First-principles data

When Co3NiSi8 (C2/m, No. 12) (biaxial ε∥ = -1%, (001) plane) is calculated with PBEsol, the volume per atom is 12.4 Å³ per atom.

When Pb2ZrTiO6 (Pmm2, No. 25) (biaxial ε∥ = +0.5%, (010) plane) is calculated with LDA, the computed Eg is 2.19 eV.

When Au (Im-3m) is calculated with PET-MAD-S 1.6 (machine-learned potential), the volume per atom is 17.8 Å³ per atom. Measurements on Au (Fm-3m) find a volume of 16.88 Å³/atom (293 K, diffraction).

We ran LDA on Mo4S3Te5 (Cm, No. 8) and found that its hole effective mass (harmonic mean over directions) is 2.064 m_0.

We ran MACE-MPA-0 (machine-learned potential) on Ta5NbN3 (Cm, No. 8) and found that its volume per atom is 13.6 Å³ per atom.

We ran PBEsol on GeBi2Se2Te2 (Imm2, No. 44) (remark: doubtful: the result may have an error that comes from the set-up or the analysis) and found that its mean distance between the Bi site and its first-shell neighbors is 2.962 Å.

We ran r2SCAN on SnSiO4 (P21) (+0.75% shear strain between [001] and [010]) (remark: doubtful) and found that its hole effective mass (harmonic mean over directions) is 5.359 m_0.

When a sheet of GeS is calculated with PBE, the computed lowest direct bandgap is 1.891 eV.

We ran PBE+D3(BJ) on P (Cmce, No. 64) (biaxial ε∥ = +0.5%, (010) plane) and found that its minimum optical phonon frequency ω_min at the Γ point (imaginary modes negative) is 89.74 cm-1.

When CuRhAl2 (P4/mmm, No. 123) (under an applied pressure of 12 GPa) is calculated with LDA, the average DOS within approximately ±0.2 eV of the Fermi level is 0.268 states/eV per atom and the ⟨vF⟩ is 7.727 10⁵ m/s.

We ran HSE06 on a two-dimensional (2D) nanosheet of Ge2PBr (isotropic in-plane strain of +2.4%) and found that its computed lowest direct bandgap is 1.771 eV.

When HfSnSe4 (P4/mmm, No. 123) (under an applied pressure of 2 GPa) is calculated with PET-MAD-S 1.6 (machine-learned potential), the volume per atom is 24.0 Å³ per atom.

We ran PBE on NbV (Pm-3m, No. 221) (lattice fixed to that of NbW) and found that its magnetic moment is 0.00 μ_B/atom.

We ran LDA on Hf5C2N3 (I4/mmm) (+1.2% uniaxial strain along [001]) and found that its average DOS within approximately ±0.2 eV of the Fermi level is 0.235 states/eV per atom.

When Ag5Cu2Al5 (P3m1) (+1.5% shear strain between [1-100] and [11-20]) is calculated with rev-vdW-DF2 (remark: doubtful), the average DOS within approximately ±0.4 eV of the Fermi level is 0.345 states/eV per atom and the elastic strain energy is 0.052 meV per atom.

When Pt2Ni3Cu5 (C2/m, No. 12) (-1.5% uniaxial strain parallel to [100]) is calculated with EAM (force field), the volume per atom is 11.5 Å³ per atom.